DFT results

Calculations on a (0 1 0)-oriented orthorhombic TiGeO₄ surface in Cmmm (16.3 Å film) with HSE06 hybrid DFT yield a calculated bandgap of 2.57 eV. With HSE06@PBE, we obtain for a (1 1 0)-oriented B3 aluminum antimonide surface (13.2 Å film) a calculated bandgap of 1.29 eV. In experiments on bulk AlSb (F-43m), the band gap is 1.68 eV (27 K).